Computed values

ZnSiN2 in R3m (+1.6% biaxial strain in the (0001) plane, other dimensions held) was studied in HSE06@PBE, where its calculated lowest direct band-gap energy E_dir equals 2.001 eV. Within PBE0@PBE, InGaAl2N4 in I-4 (+2.4% uniaxial strain along [100], other dimensions held) is found to have a calculated lowest direct band-gap energy E_dir of 3.907 eV. ZnCdTe2 in R3m, rhombohedral (external pressure of 0.5 GPa) was studied in PBE0@PBE, where its calculated lowest direct band-gap energy E_dir equals 2.076 eV. Ga2SeS in R3m, rhombohedral was studied in PBE+D3, where its calculated lowest direct band-gap energy E_dir equals 1.118 eV. Within TPSS, K3Cl2Br in I4/mmm, tetragonal (uniaxial [110] strain of +1%) is found to have a calculated lowest direct band-gap energy E_dir of 5.246 eV. Within HSE06@PBE, Al2GaInSb4 in P-4m2, tetragonal (+2% [110] uniaxial strain, lateral dimensions fixed) is found to have a calculated lowest direct band-gap energy E_dir of 0.741 eV. Within HSE, AlBN2 in P3m1, trigonal (-2.4% biaxial strain parallel to (0001)) is found to have a calculated lowest direct band-gap energy E_dir of 6.473 eV. normal spinel magnesium indium oxide (external pressure of 1.5 GPa) was studied in HSE06@PBE, where its calculated lowest direct band-gap energy E_dir equals 3.515 eV. Experiment gives unstrained CrO3 (Ama2) a band gap of 2.0 eV. Within PBE+D3(BJ), CrO3 in Ama2 (-1.5% uniaxial strain along [001]) is found to have a calculated lowest direct band-gap energy E_dir of 1.994 eV. Zn6SSe3Te2 in P3m1, trigonal was studied in GLLB-SC, where its calculated lowest direct band-gap energy E_dir equals 0.846 eV. When Cd0.75Hg0.25Te (alloy, F-43m) is measured, the optical gap is 1.15 eV (film, electrodeposited as x = 0.72, annealed at 300 C with Hg loss, optical absorption). Within HSE06@PBE, Cd3HgTe4 in Pm (+1.5% uniaxial strain along [010]) is found to have a calculated lowest direct band-gap energy E_dir of 0.826 eV. Within HSE03, PtZrSi in F-43m, cubic (-0.5% biaxial strain parallel to (001)) is found to have a calculated lowest direct band-gap energy E_dir of 2.281 eV. WTeO6 in P4/mmm, tetragonal was studied in GGA-PBEsol (remark: doubtful), where its calculated lowest direct band-gap energy E_dir equals 1.160 eV. An atomically thin sheet of Sb2SeTe2 (ε_biax = +1.2% in plane) was studied in r²SCAN+D3(BJ), where its calculated lowest direct band-gap energy E_dir equals 0.958 eV. Experimentally, In0.5Ga0.5N (alloy, wurtzite, P63mc) has a band gap of 1.75 eV (film, 295 K, optical absorption). Within HSE06@PBE, GaInN2 in P3m1, trigonal (+1% biaxial strain parallel to (0001)) is found to have a calculated lowest direct band-gap energy E_dir of 1.133 eV. GeSi7C8 in P3m1, trigonal (uniaxial [0001] strain of -2.25%) was studied in HSE06@PBE, where its calculated lowest direct band-gap energy E_dir equals 4.315 eV. Within DFT-LDA, a sheet of GeSe is found to have a calculated lowest direct band-gap energy E_dir of 0.772 eV. Au4N3Cl3 in C2, monoclinic (+3% [010] uniaxial strain, lateral dimensions fixed) was studied in r²SCAN, where its calculated lowest direct band-gap energy E_dir equals 0.870 eV. Within GLLB-SC, Ti3SrBa2O9 in P4/mmm, tetragonal (uniaxial [100] strain of -3%) is found to have a calculated lowest direct band-gap energy E_dir of 3.877 eV. Within PBEsol0, ScYBN3 in Imm2, orthorhombic is found to have a calculated lowest direct band-gap energy E_dir of 2.530 eV. Experiment gives GeS (Pnma) a smallest direct gap of 1.6 eV (single crystal, room-temperature absorption). Within HSE06@PBE, orthorhombic GeS in Pnma is found to have a calculated lowest direct band-gap energy E_dir of 1.767 eV. SnGeO4 in Cmmm was studied in WC, where its calculated lowest direct band-gap energy E_dir equals 0.918 eV. AlSc3N4 in P3m1, trigonal (keeping the In3AlN4 lattice) was studied in GGA-PBE, where its calculated lowest direct band-gap energy E_dir equals 2.956 eV. In experiments on Cs2PtCl6 (Fm-3m), the optical gap is 2.16 eV (powder). vacancy-ordered double perovskite Cs2PtCl6 in Fm-3m was studied in HSE06@PBE, where its calculated lowest direct band-gap energy E_dir equals 3.411 eV. In the lab, unstrained SrTiO3 (Pm-3m) shows a smallest direct gap of 3.85 eV (spectroscopic ellipsometry at room temperature). Within HSE03, SrTiO3 (STO) in R3m, rhombohedral (keeping the BaTiO3 lattice) is found to have a calculated lowest direct band-gap energy E_dir of 4.275 eV. Measurements on unstrained LaAlO3 (R-3c) find a band gap of 5.6 eV (single crystal, optical measurement). Within HSE06@PBE, LaAlO3 in Imma (+2.4% biaxial strain in the (001) plane) is found to have a calculated lowest direct band-gap energy E_dir of 5.528 eV. Cs2AgInCl6 (cesium silver indium chloride) in Fm-3m, cubic (keeping the Cs2AgInBr6 lattice) was studied in HSE, where its calculated lowest direct band-gap energy E_dir equals 2.774 eV. B12GeC2 in Cm, monoclinic was studied in HSE06@PBE, where its calculated lowest direct band-gap energy E_dir equals 3.306 eV. AgLi3Cl3Br in I4mm, tetragonal (uniaxial [110] strain of -2%) was studied in PBE+D3(BJ), where its calculated lowest direct band-gap energy E_dir equals 3.246 eV. Experimentally, CaS (Fm-3m) has a smallest direct gap of 5.34 eV (NaCl structure, 2 K, at X). Within HSE06@PBE, rock salt calcium sulphide in Fm-3m, cubic is found to have a calculated lowest direct band-gap energy E_dir of 4.474 eV. Within HSE06@PBE, scheelite-type calcium selenate is found to have a calculated lowest direct band-gap energy E_dir of 5.269 eV. As2Sb2SeTe5 in Pm (-0.5% biaxial strain in the (001) plane) was studied in GW (G₀W₀@PBE) (remark: doubtful: the k-points may have missed a band edge, or a crossing of bands), where its calculated lowest direct band-gap energy E_dir equals 0.311 eV.